First-principles data

According to PBEsol, the (010) surface of VSn₂ [Fddd, No. 70] (slab thickness = 4.7 Å) has a workfunction of 4.25 eV.
At the PBEsol level, the (101̄0) surface of anti-CdI2-type Ti₂O [P3̄m1, No. 164] (slab thickness = 7.7 Å) shows a workfunction of 3.66 eV.
At the r2SCAN+rVV10 level, the (110) surface of TiNbSi₄ [F222, No. 22] (slab thickness = 8.4 Å) shows a workfunction of 4.30 eV.
At the PBE+D3(BJ) level, the (11-20) surface of pilsenite (Bi4Te3) [R-3m] (4.4 Å film) shows a workfunction of 4.07 eV.
At the r2SCAN level, the (010) surface of PbTe [P6₃/mmc, No. 194] (slab thickness = 3.9 Å) shows a workfunction of 4.49 eV. In the lab, PbTe (cubic, Fm-3m) shows a work function of 5 eV (298 K).
At the PBEsol level, the point defect P_{S} in a sheet of GeSSe (1 of 12 replaced) (remark: doubtful) shows a workfunction of 5.92 eV.
At the PBEsol level, a (101̄1) surface slab of AlB₂ (thickness ≈ 12 Å, Mg substituted for the outermost Al) shows a workfunction of 3.99 eV.
According to PBEsol, the (101) surface of Cu₂TlS₂ [I4/mmm, No. 139] (slab thickness = 3.6 Å) has a workfunction of 5.16 eV.
According to PBE, the (112̄0) surface of Ag₂CuAl [P3m1, No. 156] (slab thickness = 7.1 Å) has a workfunction of 4.34 eV.
According to r2SCAN+D3(BJ), an isolated sheet of In₂AsBi [P4mm, No. 99] (number of layers: 2) (remark: doubtful) has a workfunction of 4.17 eV.
At the PBEsol level, the (112̄0) surface of AuAg [R3̄m, No. 166] (slab thickness = 7.2 Å) shows a workfunction of 4.72 eV.
According to PBE, the (100) surface of TiNiGeSi [Pmn21] (7.6 Å film) has a workfunction of 4.15 eV.
At the LDA level, the (110) surface of NbC [F4̄3m, No. 216] (slab thickness = 8.6 Å) shows a workfunction of 4.03 eV. In the lab, NbC (Fm-3m) shows a work function of 4.1 eV.
At the PBE level, the (112̄0) surface of WSiC₂ [R3m, No. 160] (slab thickness = 7.8 Å) shows a workfunction of 4.59 eV.
According to LDA, the (110) surface of ZrTaC₂ [P4/mmm, No. 123] (slab thickness = 9.2 Å) has a workfunction of 3.81 eV.
At the PBE level, the (110) surface of SmCd [Pm3̄m, No. 221] (slab thickness = 5.5 Å) shows a workfunction of 2.99 eV.
At the r2SCAN level, the (100) surface of NbW₂Mo₃ [C2/m, No. 12] (slab thickness = 14.2 Å) shows a workfunction of 4.08 eV.
At the r2SCAN level, a (001) surface slab of W (thickness ≈ 14 Å, Ta substituted for the outermost W) shows a workfunction of 4.15 eV.
At the r2SCAN level, the (001) surface of bcc Fe [Im-3m] (9.9 Å film) shows a workfunction of 3.73 eV. As measured, it has a work function of 4.67 eV ((001) face).
According to WC, a (112̄0) surface slab of YB₂ (slab thickness of about 10 Å) has a workfunction of 3.01 eV.
At the PBEsol+D3(BJ) level, a (110) surface slab of InSb (thickness ≈ 9 Å, N substituted for the outermost Sb) shows a workfunction of 4.41 eV.
At the PBEsol level, the (112̄0) surface of Ga₃In₂Sb₅ [R3m, No. 160] (slab thickness = 6.7 Å) shows a workfunction of 4.60 eV.
At the r2SCAN level, a (111) surface slab of Mg₃Sc (slab thickness of about 8 Å) shows a workfunction of 3.75 eV.
At the LDA level, the (10-10) surface of Pt2Al3 [P-3m1] (3.6 Å film) shows a workfunction of 4.55 eV.
At the r2SCAN level, the (110) surface of CsCl-type BeNi (slab thickness = 7.3 Å) shows a workfunction of 5.17 eV.
According to r2SCAN, the (001) surface of B20 NiSi [P2₁3, No. 198] (slab thickness = 13.4 Å) has a workfunction of 4.74 eV. Experiment gives NiSi (Pnma) a work function of 4.82 eV.
At the PBEsol level, a (110) surface slab of MnCo₂Si (slab thickness of about 8 Å) shows a workfunction of 4.90 eV.
At the PBE level, the (110) surface of Ru₂GaAl [P4/mmm, No. 123] (slab thickness = 8.4 Å) shows a workfunction of 4.50 eV.
According to PBEsol, the (001) surface of B20 CoGe [P2₁3, No. 198] (slab thickness = 7.0 Å) has a workfunction of 4.59 eV.
At the RPBE level, a neutral Si vacancy in a sheet of Pb3SiC2 (24-atom cell) (remark: doubtful) shows a workfunction of 4.12 eV.
At the PBE level, the (110) surface of RuRhGa₂ [Fm3̄m, No. 225] (slab thickness = 10.6 Å) shows a workfunction of 4.54 eV.
According to LDA, an isolated sheet of InP [P4/nmm, No. 129] (layer number N = 1) has a workfunction of 6.06 eV. Experimentally, InP (zincblende, F-43m) has a work function of 4.65 eV.